At the r2SCAN-L level, Mn4Al (space group I4/m) shows a density of electronic states g(E) within roughly 0.2 eV on either side of the Fermi level of 1.284 states/eV per atom. According to PET-OMat-S (machine-learned potential), NbCr$_{5}$ (space group Cmmm) has a mean atomic volume of 12.7 Å³ per atom. At the PET-OMAD-S (machine-learned potential) level, SnCd$_{4}$S$_{2}$Te$_{3}$ (space group I4mm) shows a ΔH$_{f}$ of -0.32 eV atom⁻¹. According to DFT (r2SCAN), UCuBi2 (space group P4/nmm) (remark: not the ground state) has a ΔH$_{f}$ of -0.15 eV atom⁻¹. In experiments on UPTe (I4/mmm), the saturation moment per atom is 0.4567 μB (5 K, spontaneous moment from easy-axis magnetisation). At the LDA (VWN) level, UPTe (space group I4/mmm) shows a magnetic moment per atom of 0.48 μB/atom. According to DFT (r2SCAN), MnP-type molybdenum monoarsenide (space group Pnma) (under +6.75% shear between [001] and [010]) has a density of electronic states g(E) within roughly 0.2 eV on either side of the Fermi level of 0.541 states/eV per atom, a strain energy E$_{s}$ of 14.87 meV atom⁻¹ and a shear component of the stress tensor of 4.256 GPa. At the DFT (r2SCAN) level, Cd$_{2}$Mg$_{4}$S$_{5}$Se (space group P3m1) shows a reciprocal of the direction-averaged inverse hole effective mass of 0.506 m_e. At the DFT (PBEsol) level, NiAu5Ag2 (space group I4/mmm) shows a density of electronic states g(E) within roughly 0.2 eV on either side of the Fermi level of 0.417 states/eV per atom, a Hill-averaged shear modulus G$_{H}$ of 34.20 GPa, a modulus of elasticity (Hill average) of 95.91 GPa, an elastic stiffness c11 of 188.2 GPa, an elastic stiffness c12 of 150.3 GPa and an elastic stiffness c13 of 150.0 GPa. According to DFT (PBEsol), NbTiPt6 (space group P4/mmm) has a density ρ of 17.98 g/cm^3, a ⟨d$_{NN}$⟩ of 2.771 Å, a lattice parameter a of 3.926 Å, a length of lattice vector c of 7.859 Å and a mean Ti-site bond distance (CN = 12) of 2.771 Å. According to rSCAN, SrPtGe3 (space group I4mm) (-3% biaxial strain in the (001) plane) has a density of electronic states g(E) within roughly 0.2 eV on either side of the Fermi level of 0.279 states/eV per atom. According to DFT (LDA), FeRh$_{2}$In (space group P4/mmm) (all spins aligned parallel) has a density of electronic states g(E) within roughly 0.4 eV on either side of the Fermi level of 0.915 states/eV per atom, a DOS spin polarization near E$_{F}$ of -63.63 % and a maximum spin magnetic moment on a single atom of 3.199 μ_B. According to MACE-MPA-0 (machine-learned potential), BaRhSO$_{6}$ (space group P312) has a bulk modulus of 104 GPa. At the DFT (PBEsol) level, langasite-type Ca$_{3}$Al$_{3}$Si$_{2}$NbO$_{14}$ shows a ΔH$_{f}$ of -3.10 eV atom⁻¹. According to MACE-MPA-0 (machine-learned potential), DyLi2Pb (space group Fm-3m) has a polycrystalline longitudinal sound velocity of 2.790 km s⁻¹, a transverse elastic wave velocity in the polycrystal of 1.838 km s⁻¹ and a Debye temperature from elastic constants of 221.0 K. At the hybrid DFT (HSE06) level, germanous oxide (GeO) (space group P4/nmm) shows a median energy of optical transitions of 6.584 eV. According to PET-OMat-S (machine-learned potential), Li$_{4}$MnVAs$_{3}$O$_{12}$ (space group P1) has a Hill-averaged shear modulus G$_{H}$ of 34.55 GPa, a modulus of elasticity (Hill average) of 89.03 GPa, a Poisson's ratio (Voigt–Reuss–Hill average) of 0.288, a polycrystalline longitudinal sound velocity of 5.837 km s⁻¹, a transverse elastic wave velocity in the polycrystal of 3.183 km s⁻¹ and a Debye temperature from elastic constants of 452.3 K. At the DFT (PBEsol) level, Mn$_{2}$SnGe (space group I4mm) (+3% biaxial strain parallel to (001), zero out-of-plane strain) shows a density of electronic states g(E) within roughly 0.2 eV on either side of the Fermi level of 0.765 states/eV per atom, a mean Fermi velocity ⟨v$_{F}$⟩ of 1.331 10⁵ m/s, a strain energy E$_{s}$ of 26.86 meV atom⁻¹ and a mean in-plane normal stress in the tension-positive convention of 8.943 GPa. At the SCAN level, MgGaAlS3Se (space group Cc) (remark: doubtful: it includes the strain energy of another functional's geometry) shows a ΔH$_{f}$ of -1.14 eV atom⁻¹. At the HISS level, Mn$_{6}$NiBi$_{2}$ (space group P-62m) (remark: doubtful) shows a magnetic moment per atom of 0.05 μB/atom. At the hybrid DFT (HSE06) level, Co$_{2}$AgSb$_{4}$ (space group R-3m) shows a frequency of the lowest Γ-point optical mode (negative values denote imaginary frequencies) of 61.19 1/cm. According to DFT (PBEsol), Sc$_{2}$CoIn (space group P4/mmm) has a mean atomic volume of 18.2 Å³ per atom. According to PBEsol0, C16H4Cl4N4 (space group P-1) (+1% biaxial strain in the (010) plane, other dimensions held) has a calculated lowest direct bandgap of 2.993 eV. At the DFT (r2SCAN) level, WTiO$_{4}$ (space group I4$_{1}$md) (under biaxial strain of +2.4% in the (001) plane) shows an ε$_{⊥}$ (normal to the (001) plane) of -2.475 %. According to DFT (PBEsol), Al4AsSb3 (space group Amm2) has a mean atomic volume of 27.7 Å³ per atom.